Simulation summary

## Li$_2$Zn$_3$Te$_4$ (P$\bar{4}$3m)
PET-OMAD-S (machine-learned potential) results
K$_0$: 36 GPa

## FeCoSb$_2$PS (Pm), 1/1 superlattice
PET-OMat-S (machine-learned potential) results
K$_0$: 110 GPa

## CsSnP (P6$_3$mc)
PET-OMAD-S (machine-learned potential) results
K$_0$: 31 GPa

## Mn6InGaC2 (R-3m), 2 + 2 superlattice
PET-OMat-S (machine-learned potential) results
K$_0$: 130 GPa

## zinc-blende AlAs (F-43m)
GGA-PBEsol results
K$_0$: 69 GPa
experimental value: bulk modulus = 74 GPa (X-ray diffraction in a diamond anvil cell)

## Al3Ga3P2As2Sb2 (Pm), 1 + 1 superlattice
PET-MAD-S 1.6 (machine-learned potential) results
K$_0$: 64 GPa

## BAlSbAs (Pc), 2/2 superlattice
PET-OMat-S (machine-learned potential) results
K$_0$: 68 GPa

## Fe$_2$CoPt$_3$Rh$_2$ (Pmm2)
SevenNet-0 (machine-learned potential) results
K$_0$: 203 GPa

## WMoS4 (P-6m2)
GFN1-xTB (tight binding) results
remark: doubtful: it relaxed to a cell whose proportions differ from the given one's by over 8%
K$_0$: 59 GPa

## CoIrNi$_2$Cu$_4$ (Pm), 1/1 superlattice
PET-OMat-S (machine-learned potential) results
K$_0$: 170 GPa

## ordered Al$_{0.5}$Ga$_{0.5}$P (P$\bar{4}$m2), 1/1 superlattice
WC results
K$_0$: 83 GPa

## Hg2 S1 Se2 Te1 Zn2 (P3m1, No. 156), 3:3 superlattice
SevenNet-l3i5 (machine-learned potential) results
K$_0$: 45 GPa

## ZrSnS$_3$Te (P2), 2/2 superlattice
PET-OMAD-S (machine-learned potential) results
K$_0$: 10 GPa

## NiAgCu$_2$ (P4/mmm)
EAM (force field) results
K$_0$: 112 GPa

## CaPbSn$_2$F$_4$I$_4$ (P4mm), 1/1 superlattice
LDA results
K$_0$: 32 GPa

## ZnHfO$_3$ (R$\bar{3}$c)
MACE-MPA-0 (machine-learned potential) results
K$_0$: 187 GPa